First-principles data

- CoNi5O6 in P-3m1, #164, biaxially strained by +2.4% in the (0001) plane: AM05 density of states within about 0.4 eV of the Fermi energy 0.424 states/eV per atom, spin polarisation of the electronic states near the Fermi level -47.37 %, maximum site-projected spin moment 2.311 Bohr magnetons, strain energy 6.716 meV atom⁻¹, mean in-plane stress (negative in compression) 5.223 GPa
- TaSiCSn in Pmm2, #25, -1% uniaxial deformation along [001]: DFT (PBE) a 3.001 Å, b-axis lattice constant 3.119 Å, cell parameter along the c axis 7.273 Å, crystallographic density Dx 8.287 g/cm^3, ⟨dNN⟩ 2.139 Å, shortest Ta–neighbor distance in the first coordination shell 2.693 Å
- platinum disulfide in Fd-3m, #227, in the SnS2 lattice: DFT (PBE) ⟨dNN⟩ 2.448 Å, average of the 6 shortest interatomic distances from the Pt site 2.448 Å
- CoS2O5 in C2/c, #15: PBE+U E_f -1.50 eV/atom
- Ga2SeS, sheet: DFT-LDA (remark: without LO-TO splitting) highest phonon wavenumber at q = 0 (without LO–TO splitting) 346 cm⁻¹
- Ge2Ga2Te5 in P-3m1, #164, biaxially strained by +2% in the (0001) plane: rev-vdW-DF2 theoretical band gap Eg 0.00 eV
- Li2TaNbSe6 in R3, #146: MACE-MPA-0 (machine-learned potential) mean atomic volume 22.7 Å³/atom
- CoNiAl in I4mm: DFT (PBE) net magnetization 0.38 μ_B/atom
- neodymium gallate in Pm-3m, #221: DFT (PBE) (remark: doubtful) net magnetization 0.60 μ_B/atom
- CsCl-type ZrRh: DFT (PBEsol) compression modulus 182 GPa
- CsRb3Se6 in Cm, #8, biaxially strained by -4.5% in the (001) plane: HSE06@PBE theoretical band gap Eg 1.17 eV
- Zr5Mn5Si6 in P31m, #157: MACE-MPA-0 (machine-learned potential) lowest Γ-point phonon frequency excluding acoustic modes (imaginary reported as negative) 54.68 cm⁻¹
- Ga3O4Cl in P4/mmm, #123: DFT (PBE) mean atomic volume 13.3 Å³/atom
- K2TaSbO6 in P4/mmm, #123: r2SCAN meta-GGA mean atomic volume 12.6 Å³/atom
- HCoSe2 in Cmcm, #63: DFT (PBEsol) mean atomic volume 16.1 Å³/atom
- Ta2NbP3 in Ima2: WC mean atomic volume 17.6 Å³/atom
- Os4Hg3Si3 in C2/m, #12: PET-MAD-S 1.6 (machine-learned potential) E_f 0.21 eV/atom
- In2GaAl3N6 in Cm, #8, under +4.5% shear between [100] and [010]: DFT (PBEsol) electron effective mass m* 0.20 m0
- WMoO6 in Fm-3m, #225, biaxially strained by +1% in the (001) plane: PET-OMat-S (machine-learned potential) mean atomic volume 14.4 Å³/atom
- 3R-MoSSe, +2% strain along [11-20], no Poisson relaxation: r2SCAN meta-GGA theoretical direct band gap 1.669 eV
- Y3AlO6 in Cm, #8: DFT (PBE) reciprocal of the direction-averaged inverse hole effective mass 1.367 m0
- wadsleyite (magnesium orthosilicate): DFT (PBEsol) a 5.713 Å, b-axis lattice constant 11.46 Å, cell parameter along the c axis 8.261 Å, crystallographic density Dx 3.456 g/cm^3, ⟨dNN⟩ 1.787 Å, shortest Mg–neighbor distance in the first coordination shell 2.019 Å [experiment: a = 5.698, b = 11.462, c = 8.257 Å (single crystal, single-crystal diffraction at zero pressure, on the paper's own axes), density = 3.47 g/cm³ (wadsleyite)]
- monoclinic zirconia, +2% uniaxial deformation along [001]: DFT (PBE) electron effective mass m* 1.75 m0
- cubic potassium hexachlorostannate: r2SCAN meta-GGA mean atomic volume 28.0 Å³/atom [experiment: volume = 27.45 Å³/atom (diffraction)]